Crystal & Space group & Theory & Mean atomic volume [Å³/atom] & observed \\
\hline
potassium vanadium trioxide & Pbcm, orthorhombic & HSE06 & 16 & volume 15.87 Å³/atom (diffraction) \\
fluorite-type strontium dichloride & Fm-3m, cubic & r²SCANh & 29 & volume 28.23 Å³/atom (diffraction) \\
hexagonal cupric selenide & - & vdW-DF3-opt2 & 20 & volume 19.31 Å³/atom (diffraction) \\
D022 vanadium trialuminide & - & PBEsol & 14 & - \\
Cu2 Mg1 S4 Si1 & Pmn2$_{1}$, orthorhombic & RPBE & 20 & volume 18.83 Å³/atom (293 K, diffraction) \\
Ba1 Hg1 S2 & Pmc2$_{1}$, orthorhombic & HSE06 & 28 & volume 27.86 Å³/atom (296 K, diffraction) \\
lithium yttrium fluoride & I4$_{1}$/a, tetragonal & revPBE+D3 & 12 & volume 11.93 Å³/atom (diffraction) \\
Eu2 Ge2 O1 S6 Zn1 & P-42$_{1}$m, tetragonal & revPBE & 24 & - \\